trigonal Cr<sub>2</sub>CCl<sub>2</sub> [P-3m1] / r²SCAN+rVV10 / volume per atom: 14.7 Å3/atom
V2IrC [P63/mmc] / r²SCAN / volume per atom: 11.4 Å3/atom
hexagonal Ba<sub>3</sub>RhSe<sub>5</sub> [P6<sub>3</sub>/mcm] / r²SCAN / ΔE<sub>f</sub>: -1.64 eV/atom
Li2TiO3 [Imm2] / r²SCAN / ΔE<sub>f</sub>: -2.85 eV/atom; vs experiment: Li2TiO3 (C2/c): formation enthalpy = -1671 kJ/mol (298.15 K, National Bureau of Standards selected value)
rhombohedral Mn<sub>4</sub>Rh<sub>5</sub>Ge [R-3m] / r²SCAN+rVV10 / calculated bandgap: 0.00 eV
chalcopyrite CuInSe2 [I-42d] / HSE06 / calculated minimum direct band gap: 0.75 eV; vs experiment: band gap = 1.04 eV (298 K)
Fe3(PO4)2Cl3 [P-1] / r²SCAN+U / maximum local moment m<sub>max</sub>: 3.82 μ_B / net magnetization: 0.00 T / ferromagnetic stabilization energy relative to the lowest competing magnetic order: -17 meV per magnetic atom
orthorhombic LuHfTaO<sub>6</sub> [Imm2] / HSE06 / calculated bandgap: 4.11 eV
orthorhombic NiIrO<sub>4</sub> [Cmmm] / r²SCAN+U / maximum local moment m<sub>max</sub>: 1.60 μ_B / net magnetization: 0.00 T / absolute spin polarisation at the Fermi level: 0.0 % / ferromagnetic stabilization energy relative to the lowest competing magnetic order: -11.2 meV per magnetic atom
rhombohedral MgTiH<sub>6</sub> [R-3m] / PBE / volume per atom: 6.1 Å3/atom
PdAuZn2 [I4/mmm] / PBE / magnetization M: 0.00 μB per atom
CoThBr6 [R-3] / r²SCAN+U / maximum local moment m<sub>max</sub>: 2.69 μ_B / net magnetization: 0.00 T / ferromagnetic stabilization energy relative to the lowest competing magnetic order: -1 meV per magnetic atom
tetragonal La<sub>2</sub>CdSe<sub>4</sub> [I-42d] / r²SCAN+rVV10 / ΔE<sub>f</sub>: -1.82 eV/atom
triclinic Al<sub>3</sub>CrO<sub>6</sub> [P-1] / r²SCAN+U / calculated minimum direct band gap: 4.04 eV
orthorhombic Th<sub>2</sub>ZrPt<sub>3</sub>Sn<sub>3</sub> [Imm2] / r²SCAN / volume per atom: 24.7 Å3/atom
defect chalcopyrite CdIn2Te4 [I-4] / DD-r²SCANH with spin-orbit coupling / E<sub>g</sub>^dir − E<sub>g</sub> (DD-r2SCANH): 0.00 eV
LaMnI [P-3m1] / r²SCAN+rVV10 / ΔE<sub>f</sub>: -0.77 eV/atom
rhombohedral NaLuO<sub>2</sub> [R-3m] / r²SCAN / D<sub>calc</sub>: 7.28 g/cm3 / E<sub>hull</sub> (compound itself excluded from the hull): -141 meV/atom / cohesive energy E<sub>c</sub>: 5.81 eV/atom
MgTa2S4 [Pmma] / r²SCAN / ΔE<sub>f</sub>: -1.38 eV/atom
BaCaFe4O7 [Cc] / r²SCAN+U / maximum local moment m<sub>max</sub>: 3.69 μ_B / net magnetization: 0.00 T / ferromagnetic stabilization energy relative to the lowest competing magnetic order: -127 meV per magnetic atom
tetragonal Ta<sub>6</sub>CoGe<sub>2</sub> [I4/mcm] / PBE / D<sub>calc</sub>: 14.38 g/cm3 / cohesive energy E<sub>c</sub>: 7.16 eV/atom / density of states at the Fermi level: 0.48 per eV per atom
tetragonal KLi<sub>2</sub>CuO<sub>2</sub> [I4mm] / HSE06 / calculated minimum direct band gap: 4.99 eV
tetragonal YOCl [I4/mmm] / optB86b-vdW / exfoliation energy per unit area: 26.7 meV Å⁻²
LiHfPtTl [F-43m] / HSE06 / calculated minimum direct band gap: 2.24 eV
orthorhombic K<sub>2</sub>Na<sub>2</sub>PdSe<sub>3</sub> [Cmcm] / r²SCAN+rVV10 / magnetization M: 0.00 μB per atom
monoclinic ordered FeSe<sub>0.5</sub>S<sub>1.5</sub> [Pm] / r²SCAN+rVV10 / magnetization M: 0.00 μB per atom
rhombohedral AcTcO<sub>3</sub> [R-3c] / r²SCAN / volume per atom: 13.2 Å3/atom
orthorhombic LiRhO<sub>2</sub> [Cmc2<sub>1</sub>], spin-paired calculation / r²SCAN+U+rVV10 / ΔE<sub>f</sub>: -1.46 eV/atom
RbCuO [Cmcm] / PBE / volume per atom: 24.7 Å3/atom; vs experiment: RbCuO (I4/m): volume = 22.12 Å³/atom (diffraction)
monoclinic Mn<sub>2</sub>Fe<sub>2</sub>PdZn [Cm] / r²SCAN / maximum local moment m<sub>max</sub>: 3.69 μ_B / net magnetization: 0.00 T / absolute spin polarisation at the Fermi level: 0.0 % / ferromagnetic stabilization energy relative to the lowest competing magnetic order: -59 meV per magnetic atom
monoclinic CrV<sub>2</sub>SbO<sub>8</sub> [C2/m] / HSE06 / volume per atom: 10.2 Å3/atom
Ta2Cr3Al15 [Fmmm] / PBE / maximum local moment m<sub>max</sub>: 1.73 μ_B / net magnetization: 0.00 T / absolute spin polarisation at the Fermi level: 0.0 % / ferromagnetic stabilization energy relative to the lowest competing magnetic order: -38 meV per magnetic atom